EuThIr4 [F-43m] by r2SCAN meta-GGA (remark: the magnetic order is undecided) => largest site-resolved magnetic moment 6.70 Bohr magnetons, saturation magnetization 0.71 T, absolute value of the spin polarization at EF 55 %, energy advantage of parallel spin alignment over the best alternative arrangement 3 meV per magnetic atom
AlNi2SbO6 [R3] by r²SCAN+U => formation enthalpy -1.92 eV/atom
K2Ag2SnSe4 [P2/c] by r²SCAN+rVV10 => D_calc 4.89 g/cm^3, formation energy ΔEcp relative to the most competing phases -2 meV per atom, cohesive energy per atom 3.24 eV/atom; vs expt.: K2Ag2SnSe4 (monoclinic): density 4.845 g/cm³ (single crystal, from X-ray cell)
BiRaCs [P4/nmm] by DFT (PBE) => average volume per atom 59.4 Å³ per atom
Ni6Zr5Mg4 [Amm2] by r2SCAN meta-GGA => average volume per atom 17.0 Å³ per atom
ScMg5Au4 [R-3m] by r2SCAN meta-GGA => formation enthalpy -0.59 eV/atom
CoLi2TeO6 [P1] by r²SCAN+U => D_calc 4.85 g/cm^3, formation energy ΔEcp relative to the most competing phases 28 meV per atom
FeBr2 [Pnnm] by r²SCAN+U+rVV10 => calculated band gap 2.77 eV
SrLiAs [P4/nmm] by r2SCAN meta-GGA => average volume per atom 23.3 Å³ per atom; vs expt.: SrLiAs (Pnma): volume 23.13 Å³/atom (295 K, diffraction)
Fe2CaS4 [C2/c] by r2SCAN meta-GGA => D_calc 2.93 g/cm^3, cohesive energy per atom 4.37 eV/atom
NiY2Si2 [Cmcm] by r2SCAN meta-GGA => formation enthalpy -0.82 eV/atom
BiTeCl [P63mc] by HSE06+D3 => calculated Eg^dir 1.72 eV, calculated band gap in the presence of spin-orbit coupling 0.67 eV, D_calc 6.60 g/cm^3, formation energy ΔEcp relative to the most competing phases -2 meV per atom; vs expt.: band gap 0.7 eV (polar hexagonal layered, optical spectroscopy)
PdCu2Cl4 [P-1] by HSEsol => formation enthalpy -0.63 eV/atom
MoKCs2F6 [Fm-3m] by DFT (PBE) => largest site-resolved magnetic moment 1.70 Bohr magnetons, saturation magnetization 0.00 T, energy advantage of parallel spin alignment over the best alternative arrangement -1 meV per magnetic atom
PtMgCe [P-62m] by DFT (PBE) => formation enthalpy -0.83 eV/atom
AgAsP2S6 [P-31c] by HSE06 hybrid DFT => calculated band gap 2.00 eV
FeMn2OF5 [P-421m] by a study of an altermagnet's splitting in HSE06 (with r²SCAN+U's k-mesh correction) (remark: from a coarse k-mesh) => HSE06 mean altermagnetic band splitting 0.140 eV
RePdCl6 [R-3] by r²SCAN+rVV10 => largest site-resolved magnetic moment 1.54 Bohr magnetons, saturation magnetization 0.07 T
CoBa2TlO5 [P4/mmm] by r2SCAN meta-GGA => D_calc 7.45 g/cm^3, formation energy ΔEcp relative to the most competing phases 117 meV per atom, cohesive energy per atom 4.62 eV/atom
RuMn2O6 [P42/mnm] by r²SCAN+U => largest site-resolved magnetic moment 2.80 Bohr magnetons, saturation magnetization 0.53 T, absolute value of the spin polarization at EF 100 %
NH4PCl4 [P21] by PBE+D3 => net spin moment 0.00 μB/atom
CsRbO [R-3m] by HSE06 hybrid DFT => net spin moment 0.00 μB/atom
KH2AsO4 [I-42d] by an optimally tuned hybrid (PBE-based) => tuned fraction of short-range exact exchange 32.1 %, Wannier spread Ω of the orbital used for tuning 3.57 Å²
MgBaF4 [I41/a] by r²SCAN0 => calculated band gap 10.18 eV; vs expt.: MgBaF4 (Cmc21): optical gap 9.5 eV (absorption onset from transmission and excitation spectra)
Tl2HgSiSe4 [I-42m] by HSEsol => calculated Eg^dir 1.19 eV, D_calc 7.51 g/cm^3, formation energy ΔEcp relative to the most competing phases 6 meV per atom; vs expt.: density 7.39 g/cm³ (tetragonal, X-ray density)
HfAsTe [Immm] by r²SCAN+rVV10 => average volume per atom 22.2 Å³ per atom
B2 FeV by r2SCAN meta-GGA => net spin moment 0.41 μB/atom; vs expt.: saturation moment per atom 0.49 μB (CuZn type, 0 K, ordered state)
BeB2N2 [R-3m] by r2SCAN meta-GGA => average volume per atom 6.1 Å³ per atom
LuTiFeCo [F-43m] by r2SCAN meta-GGA => D_calc 9.24 g/cm^3, cohesive energy per atom 4.65 eV/atom, electronic density of states at the Fermi level N(EF) 0.345 per eV per atom
MoSCl [P-1] by optB88-vdW => average volume per atom 19.8 Å³ per atom
Pa2CoCeO8 [I4/mmm] by r²SCAN+U => net spin moment 0.00 μB/atom
Pa2NTe2 [P-3m1] by vdW-DF-cx => calculated band gap 0.00 eV